{"compound": "GdZnAsO (100)", "space_group": "#129", "system": "t_film = 5.9 Å", "method": "HSE06", "electron affinity χ [eV]": 2.9}
{"compound": "BiAs3S6", "space_group": "#11", "system": "2D sheet, layer count 2", "method": "HSE06+D3", "electron affinity χ [eV]": 4.2}
{"compound": "Nb2Pd9Sb", "space_group": "P4/mmm", "system": "neutral Sb-on-Pd antisite (site 1 of 4), 24-atom cell, from the pure elements", "method": "HSE06", "remark": "doubtful: it includes the strain energy of another functional's geometry", "defect formation energy [eV]": 2.0}
{"compound": "Hf8C4N", "space_group": "#166", "method": "HSE06", "cell volume per atom [A^3/atom]": 15}
{"compound": "FeB", "space_group": "#63", "method": "HSE06", "near-Fermi-level density of states (DOS, window half-width ≈ 0.4 eV) [states/eV per atom]": 0.289, "spin polarization ratio near the Fermi energy [%]": -9.42, "largest local spin magnetic moment μ_spin [μB]": 2.895, "measured": "FeB (Pnma): ordered moment = 1.1 μB (for Fe, 4 K, magnetisation)"}
{"compound": "Mo2W2Pd7Pt", "space_group": "#25", "method": "r2SCAN", "ρ_calc [g/cm³]": 13.91, "average nearest-neighbor distance ⟨dNN⟩ [Å]": 2.727, "a [Å]": 2.757, "b-axis lattice constant [Å]": 3.944, "cell parameter along the c axis [Å]": 16.47, "average nearest-neighbor distance around Pt (CN = 12) [Å]": 2.769}
{"compound": "MgHfBi", "space_group": "#139", "system": "cadmium dopant on a magnesium site, doped with 10% cadmium", "method": "v2-sregTM", "near-Fermi-level density of states (DOS, window half-width ≈ 0.4 eV) [states/eV per atom]": 0.455}
{"compound": "Hf3RhCo2", "space_group": "P4/mmm", "method": "r2SCAN+rVV10", "near-Fermi-level density of states (DOS, window half-width ≈ 0.4 eV) [states/eV per atom]": 0.555, "spin polarization ratio near the Fermi energy [%]": 44.25, "largest local spin magnetic moment μ_spin [μB]": 1.506}
{"compound": "SrInP", "system": "(100) film, about 7 Å thick (on the ordered crystal's own axes), with Ba for the outermost Sr", "method": "WC", "remark": "doubtful", "near-Fermi-level density of states (DOS, window half-width ≈ 0.2 eV) [states/eV per atom]": 0.403}
{"compound": "HgZn4STe4 (100)", "space_group": "#44", "system": "t_film = 8.5 Å", "method": "PBEsol", "electron affinity χ [eV]": 3.8}
{"compound": "Ta6W5Mo (010)", "space_group": "#71", "system": "t_film = 13.6 Å", "method": "PBEsol", "surface energy σ [J m⁻²]": 3.1}
{"compound": "SrAl2Te4", "space_group": "I422", "system": "neutral Sr vacancy, 28-atom cell, from the pure elements", "method": "r2SCAN", "defect formation energy [eV]": 5.9}